First-principles data

Within DFT-PBE, orthorhombic Hf$_{3}$ZrN$_{4}$ in Imm2 (-2% uniaxial strain along [010]) is found to have a computed band gap of 0.00 eV.
Within SevenNet-0 (machine-learned potential), rhombohedral In in R-3m is found to have a volume of 27.7 Å^3/atom. Experimentally, In (I4/mmm) has a volume of 25.49 Å³/atom (diffraction).
Within DFT-PBEsol, orthorhombic InAl$_{2}$P$_{2}$As in Imm2 is found to have a theoretical density of 3.713 g cm⁻³, an avg. NN distance r$_{NN}$ of 2.423 Å, a cell length a of 4.003 Å, a unit cell dimension b of 4.020 Å, a cell parameter along the c axis of 16.99 Å and an average In-site bond length (4 nearest neighbors) of 2.559 Å.
PbRuO3 in Pm-3m was studied in rSCAN, where its net spin moment equals 0.43 Bohr magnetons per atom.
Within SevenNet-l3i5 (machine-learned potential), trigonal MoZr$_{2}$N$_{3}$ in P-3m1 is found to have a lowest ω$_{opt}$(Γ) (< 0 if imaginary) of -194.3 1/cm.
Within PET-MAD-S 1.6 (machine-learned potential), orthorhombic Sc$_{2}$InY$_{2}$N$_{5}$ in Immm is found to have a volume of 13.0 Å^3/atom.
Within DFT-PBEsol, trigonal Zr$_{4}$Fe$_{6}$AlSb in P-3m1 (no spin) is found to have a cell length a of 5.071 Å, a cell parameter along the c axis of 7.881 Å, a theoretical density of 8.030 g cm⁻³ and an avg. NN distance r$_{NN}$ of 2.522 Å.
orthorhombic W$_{3}$Ta$_{3}$PtAg in Pmmm was studied in DFT-r2SCAN, where its Debye temperature from elastic wave velocities equals 276.2 K.
Within PET-OMat-S (machine-learned potential), Sc2ZrNbAg4 in Pmm2 is found to have a Voigt–Reuss–Hill shear modulus of 28.09 GPa, a Young's modulus (Voigt–Reuss–Hill average) of 76.52 GPa, a Poisson's ratio (Hill) of 0.362, a polycrystalline longitudinal sound velocity of 4.153 km s⁻¹, a S-wave velocity of the polycrystalline material of 1.932 km s⁻¹ and a Debye temperature from elastic wave velocities of 240.8 K.
orthorhombic Ti$_{2}$N$_{2}$O in Cmc2$_{1}$ was studied in DFT-PBEsol (remark: doubtful), where its directionally averaged hole effective mass (harmonic mean) equals 1.782 m_0.
Within DFT-PBE, cubic IrCuAl in F-43m (remark: without LO-TO splitting) is found to have a top zone-centre optical mode of 270 1/cm.
cubic ZnTe (at 4 GPa) was studied in DFT-PBE, where its volume equals 27.3 Å^3/atom. Experiment gives ZnTe (F-43m) at ambient pressure a volume of 28.08 Å³/atom (diffraction).